We ran DFT (LDA) on CoSi2 in Cmce (remark: doubtful: it includes the strain energy of another functional's geometry) and found that its heat of formation is -0.57 eV/atom. In the lab, CoSi2 (Fm-3m) shows a formation enthalpy of -24.6 kcal/mol (298 K).

When a 2D sheet of ZrS2 (zirconium disulfide) is calculated with DFT (LDA), the E_vac − E_CBM is 5.54 eV.

We ran DFT-PBEsol on AgH2NaO2 in P21212, No. 18 (+3% strain applied along the [100] axis) (remark: doubtful: the differences between the cells may be largely numerical noise or rounding) and found that its m_h* (harmonic average over directions) is 1.462 m_0.

We ran DFT-PBEsol on Al5C3N in P63mc and found that its heat of formation is -0.38 eV/atom.

We ran DFT-PBE on C3Si2Sn in P3m1, No. 156 (remark: without LO-TO splitting) and found that its highest-frequency Γ mode without LO–TO splitting is 866 cm⁻¹.

We ran DFT-PBE on HfSiO4 (hafnium silicate) in P-3m1, No. 164 and found that its m_h* (harmonic average over directions) is 1.384 m_0.

We ran WC on rock-salt TiC in Fm-3m and found that its atomic volume is 10.0 Å³/atom. Experimentally, it has a volume of 10.13 Å³/atom (diffraction).

When cristobalite-type BPO4 in I-4 is calculated with DFT-PBEsol, the atomic volume is 10.7 Å³/atom. Experiment gives it a volume of 10.38 Å³/atom (diffraction).

When C5Mo3Ti3 in Cm, No. 8 is calculated with PET-OMAD-S (machine-learned potential), the wavenumber of the lowest-lying optical phonon at the Brillouin zone centre (negative if imaginary) is 166.5 cm⁻¹.

When Cd2MgTe4Zn in Cm, No. 8 (under biaxial strain of +2% in the (001) plane, other dimensions fixed) is calculated with PET-OMAD-S (machine-learned potential), the energy relative to the unstrained structure is 6.935 meV per atom and the average in-plane stress (σ_xx + σ_yy)/2 (tensile > 0) is 1.638 GPa.

We ran optB88-vdW on AuSe2Tl in I-4m2, No. 119 and found that its density of electronic states g(E) within roughly 0.2 eV on either side of the Fermi level is 0.813 states/eV per atom and its Fermi-surface average of v_F is 3.682 10⁵ m/s.

When AgF3Rb in Pm-3m, No. 221 is calculated with DFT-r2SCAN (remark: without LO-TO splitting), the highest-frequency Γ mode without LO–TO splitting is 441 cm⁻¹. In the lab, AgF3Rb (tetragonal distorted perovskite, I4/mcm) shows a highest zone-centre phonon of 477 cm⁻¹ (powder, 300 K, Raman).

When MgO2 (magnesium peroxide) in Pa-3, No. 205 is calculated with PET-OMat-S (machine-learned potential), the total energy with respect to the R-3m structure is -64.62 meV per atom.

We ran DFT-PBEsol on ordered GaAs0.6Sb0.4 in Cm, No. 8 (-1.2% (001) biaxial strain) (remark: doubtful: the gap is so narrow that the bands may be crossed or inverted) and found that its calculated band gap is 0.03 eV. In experiments on GaAs0.6Sb0.4 (alloy, F-43m), the band gap is 0.95 eV (298 K, E0 transition; flash-evaporated films and bulk samples, optical measurement).

We ran DFT-PBEsol on Hg4SSe2Te in P3m1 and found that its atomic volume is 29.5 Å³/atom.

When L12 MnNi3 is calculated with PET-OMat-S (machine-learned potential) (remark: without LO-TO splitting), the highest-frequency Γ mode without LO–TO splitting is 287 cm⁻¹.